{"formula": "strontium titanium trioxide", "sg": "Imma", "xc": "r2SCAN+rVV10", "electron effective mass [m_0]": 0.64, "lab value": "SrTiO3 (Pm-3m): electron mass 1.8 mₑ (roughly, a density-of-states mass, at light doping, below 9 K, from the electronic specific heat, on Nb-doped single crystals)"}
{"formula": "Ti2N2O", "sg": "I4/mmm", "xc": "DFT (r2SCAN)", "remark": "doubtful", "electron effective mass [m_0]": 0.31}
{"formula": "Sr2SCl2", "sg": "Ibam", "xc": "DFT-PBE", "electron effective mass [m_0]": 0.46}
{"formula": "low-temperature lithium orthoarsenate", "xc": "optB88-vdW", "electron effective mass [m_0]": 0.62}
{"formula": "SnGeSi2O8", "sg": "P3", "xc": "revTPSS", "electron effective mass [m_0]": 0.65}
{"formula": "CsCl-type RbBr", "sg": "Pm-3m", "case": "+2.25% uniaxial strain along [110]", "xc": "PW91", "electron effective mass [m_0]": 0.32}
{"formula": "Al3Ga2In2As7", "sg": "I-4m2", "xc": "DFT-PBE", "electron effective mass [m_0]": 0.04}
{"formula": "SrZrO3", "sg": "Amm2", "xc": "DFT-PBE", "electron effective mass [m_0]": 0.67}
{"formula": "Pb2BiTaO6", "sg": "Amm2", "xc": "GLLB-SC", "electron effective mass [m_0]": 0.69}
{"formula": "Zn2MgTe3", "sg": "Imm2", "case": "(001)-plane biaxial strain: +2%", "xc": "mBJ", "electron effective mass [m_0]": 0.19}
{"formula": "Sc2AlPAs2", "sg": "P-6m2", "xc": "DFT-PBEsol", "remark": "doubtful: the gap is so narrow that the bands may be inverted", "electron effective mass [m_0]": 0.17}
{"formula": "PbS2O5", "sg": "P21/c", "case": "in the unit cell of PbSe2O5", "xc": "PBE+rVV10L", "electron effective mass [m_0]": 2.31}
{"formula": "SnHfO4", "sg": "P21212", "xc": "DFT (r2SCAN)", "electron effective mass [m_0]": 0.40}
{"formula": "MoWTe4", "sg": "P-6m2", "case": "(0001)-plane biaxial strain: +1%", "xc": "DFT (LDA)", "electron effective mass [m_0]": 0.49}
{"formula": "LiSbS3", "sg": "R3c", "xc": "DFT-PBE", "remark": "doubtful", "electron effective mass [m_0]": 0.59}
{"formula": "SnRb4O4", "sg": "P-1", "case": "+2% uniaxial deformation along [100]", "xc": "WC", "electron effective mass [m_0]": 0.41}
{"formula": "BST 50/50", "sg": "Cm", "case": "shear strain of +4.5% between the [100] and [010] directions", "xc": "optB86b-vdW", "electron effective mass [m_0]": 0.65}
{"formula": "BAlN2", "sg": "P-4m2", "case": "-1.5% biaxial strain in the (001) plane, other dimensions held", "xc": "DFT (LDA)", "electron effective mass [m_0]": 0.42}
{"formula": "ZnTe", "sg": "P63mc", "case": "-0.75% uniaxial strain along [11-20]", "xc": "DFT-PBEsol", "electron effective mass [m_0]": 0.09, "lab value": "unstrained ZnTe (F-43m): electron mass 0.13 m_e"}
{"formula": "Li2TaNbO6", "sg": "R3", "case": "at 4.5 GPa", "xc": "DFT (LDA)", "remark": "doubtful: the result may have an error that comes from the set-up or the analysis", "electron effective mass [m_0]": 1.22}
{"formula": "Be3Na2S4", "sg": "P-6m2", "case": "(0001)-plane biaxial strain: +1.2%", "xc": "DFT-PBEsol", "electron effective mass [m_0]": 0.57}
{"formula": "tellurium(II) bromide", "sg": "P42/mnm", "case": "at 1 GPa", "xc": "r2SCAN+D3(BJ)", "electron effective mass [m_0]": 0.48}
{"formula": "Zn3CdMgS5", "sg": "R3m", "xc": "RPBE", "electron effective mass [m_0]": 0.20}
{"formula": "Sn5CdS6", "sg": "Pm", "case": "(010)-plane biaxial strain: -1.5%", "xc": "DFT (LDA)", "remark": "doubtful", "electron effective mass [m_0]": 0.44}
{"formula": "Al2YLaO6", "sg": "R32", "case": "+1.2% uniaxial deformation along [11-20]", "xc": "r2SCAN+D3(BJ)", "remark": "doubtful: the cells may differ in a second way, such as a distortion that only some of them made, so their differences needn't come from the stated change", "electron effective mass [m_0]": 0.95}
{"formula": "TiHfSr2O6", "sg": "Amm2", "xc": "DFT-PBEsol", "electron effective mass [m_0]": 2.42}
{"formula": "ScBiSe2Te", "sg": "R3m", "xc": "GLLB-SC", "electron effective mass [m_0]": 0.91}
{"formula": "Rb3NbSe4", "sg": "I-42m", "case": "at 1.5 GPa", "xc": "revTPSS", "electron effective mass [m_0]": 1.15}
{"formula": "carborundum", "sg": "P63mc", "case": "(0001)-plane biaxial strain: +1.6%", "xc": "MS2", "remark": "doubtful: the result may have an error that comes from the set-up or the analysis", "electron effective mass [m_0]": 0.47, "lab value": "unstrained SiC (phase not stated): electron mass 0.6 m_e"}
{"formula": "GaB7N8", "sg": "Imm2", "case": "at 0.5 GPa", "xc": "DFT (LDA)", "electron effective mass [m_0]": 0.55}
{"formula": "indium gallium zinc oxide", "sg": "R3m", "case": "+1% uniaxial deformation along [11-20]", "xc": "PBE+D3(BJ)", "electron effective mass [m_0]": 0.18, "lab value": "unstrained InGaZnO4 (amorphous): electron mass 0.34 m_e"}
{"formula": "defect chalcopyrite CdAl2S4", "sg": "I-4", "case": "at 6 GPa", "xc": "DFT-PBEsol", "electron effective mass [m_0]": 0.30}